{"formula": "ZrCl4 (zirconium tetrachloride)", "sg": "P2/c", "xc": "DFT (LDA)", "average volume per atom [Å3/atom]": 24.8, "lab value": "volume = 27.82 Å³/atom (diffraction)"}
{"formula": "BiBa4Sb", "sg": "P4/mmm", "case": "superlattice period 2 + 2", "xc": "DFT (r2SCAN)", "average volume per atom [Å3/atom]": 44.4}
{"formula": "SnPdAgCu", "sg": "Pm", "case": "superlattice period 1 + 1", "xc": "PET-OMat-S (machine-learned potential)", "average volume per atom [Å3/atom]": 16.7}
{"formula": "LiBiTe2", "sg": "I41/amd", "xc": "PET-OMat-S (machine-learned potential)", "average volume per atom [Å3/atom]": 30.2}
{"formula": "Hg4TeSSe2", "sg": "P3m1", "case": "superlattice period 1 + 1", "xc": "DFT (PBE)", "average volume per atom [Å3/atom]": 31.6}
{"formula": "Li2Rb2SeS", "sg": "P4mm", "case": "superlattice period 1 + 1", "xc": "PET-OMat-S (machine-learned potential)", "average volume per atom [Å3/atom]": 25.7}
{"formula": "PtCo", "sg": "P4/nmm", "case": "superlattice period 2 + 2", "xc": "DFT (PBE)", "average volume per atom [Å3/atom]": 13.5, "lab value": "PtCo (P4/mmm): volume = 13.34 Å³/atom (diffraction)"}
{"formula": "AuAgCs2O2", "sg": "Amm2", "case": "superlattice period 2 + 2", "xc": "SevenNet-0 (machine-learned potential)", "average volume per atom [Å3/atom]": 31.5}
{"formula": "rock-salt strontium selenide", "sg": "Fm-3m", "xc": "r2SCAN+D3(BJ)", "average volume per atom [Å3/atom]": 30.3, "lab value": "volume = 30.23 Å³/atom (diffraction)"}
{"formula": "SiO2", "sg": "Fd-3m", "xc": "DFT (LDA)", "average volume per atom [Å3/atom]": 16.8, "lab value": "volume = 15.04 Å³/atom (diffraction)"}
{"formula": "ScLi", "sg": "P4/mmm", "case": "superlattice period 3 + 3", "xc": "CHGNet 0.3.0 (machine-learned potential)", "remark": "doubtful: it relaxed to a cell whose proportions differ from the given one's by over 8%", "average volume per atom [Å3/atom]": 22.0}
{"formula": "Sn2AuSb2", "sg": "Aea2", "case": "superlattice period 1 + 1", "xc": "DFT (PBE)", "average volume per atom [Å3/atom]": 26.8}
{"formula": "PtK2C2", "sg": "P-3m1", "xc": "PET-OMAD-S (machine-learned potential)", "average volume per atom [Å3/atom]": 23.3}
{"formula": "NbTaY2O8", "sg": "P2", "case": "superlattice period 1 + 1", "xc": "MACE-MPA-0 (machine-learned potential)", "average volume per atom [Å3/atom]": 12.7}
{"formula": "W2S3Se", "sg": "P3m1", "xc": "PET-OMat-S+D3(BJ) (machine-learned potential)", "average volume per atom [Å3/atom]": 18.2}
{"formula": "Mn2FeCoPt2Ni2", "sg": "P4mm", "case": "1 + 1 superlattice", "xc": "DFT (PBEsol)", "average volume per atom [Å3/atom]": 12.4}
{"formula": "ferroelectric LiNbO3", "sg": "R3c", "xc": "SevenNet-0 (machine-learned potential)", "average volume per atom [Å3/atom]": 11.1, "lab value": "volume = 10.55 Å³/atom (diffraction)"}
{"formula": "AlSbO3", "sg": "Pm-3m", "xc": "PBEsol+D3(BJ)", "average volume per atom [Å3/atom]": 10.1}
{"formula": "SnGeSeS", "sg": "Pm", "case": "superlattice period 1 + 1", "xc": "DFT (PBEsol)", "remark": "doubtful", "average volume per atom [Å3/atom]": 23.2}
{"formula": "Sc2BiYO6", "sg": "P-3m1", "case": "superlattice period 1 + 1", "xc": "DFT (PBE)", "average volume per atom [Å3/atom]": 14.4}
{"formula": "Sn4Cu2AuPd", "sg": "P2/m", "case": "superlattice period 1 + 1", "xc": "DFT (PBE)", "average volume per atom [Å3/atom]": 20.8}
{"formula": "Cd2ZnMgTe4", "sg": "P-4m2", "case": "superlattice period 1 + 1", "xc": "PET-MAD-S 1.6 (machine-learned potential)", "average volume per atom [Å3/atom]": 33.0}
{"formula": "GaAlIn2PAs3", "sg": "R3m", "case": "superlattice period 1 + 1", "xc": "optB86b-vdW", "average volume per atom [Å3/atom]": 25.3}
{"formula": "Ta2AgLiO6", "sg": "R32", "case": "superlattice period 1 + 1", "xc": "DFT (PBEsol)", "average volume per atom [Å3/atom]": 11.4}
{"formula": "CuPt-ordered Ga2PAs", "sg": "R3m", "xc": "PET-OMat-S (machine-learned potential)", "average volume per atom [Å3/atom]": 22.3}
{"formula": "AlInSb2", "sg": "R3m", "xc": "DFT (PBE)", "average volume per atom [Å3/atom]": 33.2}
{"formula": "PtRh", "sg": "P4/mmm", "case": "superlattice period 1 + 1", "xc": "DFT (PBE)", "average volume per atom [Å3/atom]": 14.8}
{"formula": "SnTaSr2O6", "sg": "P4/mmm", "xc": "MACE-MPA-0 (machine-learned potential)", "average volume per atom [Å3/atom]": 13.9}
{"formula": "ZnSnO3 (zinc metastannate)", "sg": "R3m", "xc": "DFT (PBEsol)", "average volume per atom [Å3/atom]": 11.8}
{"formula": "LiAg", "sg": "P-3m1", "case": "3 + 3 superlattice", "xc": "PET-OMat-S (machine-learned potential)", "average volume per atom [Å3/atom]": 17.9, "lab value": "LiAg (Pm-3m): volume = 15.90 Å³/atom (diffraction)"}
{"formula": "In2AsSb", "sg": "P-4m2", "xc": "PET-MAD-S 1.6 (machine-learned potential)", "average volume per atom [Å3/atom]": 31.6}
{"formula": "PbSiGe2", "sg": "P3m1", "xc": "PET-OMAD-S (machine-learned potential)", "average volume per atom [Å3/atom]": 26.1}